Simulation summary

compound & symmetry & method & result & measured \\
\hline
As1 Be1 Ga1 Te1 & P-42₁m & r2SCAN & cell volume per atom 22.6 Å^3/atom & - \\
Co1 I5 W1 & C2/m & r2SCAN+U+rVV10 & formation energy per atom -0.22 eV atom⁻¹ & - \\
Al2 In1 P3 & P3m1 & r2SCANh & calculated lowest direct bandgap 2.97 eV; ρ 3.28 g/cm³; decomposition energy ΔEd (compound minus competing phases) 28 meV atom⁻¹ & - \\
pyrochlore Cd₂Os₂O₇ & - & r2SCAN & calculated lowest direct bandgap 0.49 eV & smallest direct gap 0.15 eV (cubic pyrochlore, single crystal, optical conductivity) \\
Tl2SiOF4 & P4/mbm & HSE06 & calculated band gap Eg 3.94 eV & - \\
Br5 Co1 Cs3 & I4/mcm & PBE & net spin moment 0.00 Bohr magnetons per atom & - \\
In1 K1 Te1 & P6₃/mmc & r2SCAN & net spin moment 0.00 Bohr magnetons per atom & - \\
Cu1 Hf2 Ir1 & Fm-3m & r2SCAN & net spin moment 0.00 Bohr magnetons per atom & - \\